1. A-type Pr2O3 (space group P-3m1): vdW-DF3-opt2 ΔEf -3.5 eV atom⁻¹; vs measured: formation enthalpy -1810 kJ/mol (powder, 298.15 K, assessed solution calorimetry)
2. Ba2InSbSe5 (space group Cmc21): vdW-DF2 ΔEf -1.2 eV atom⁻¹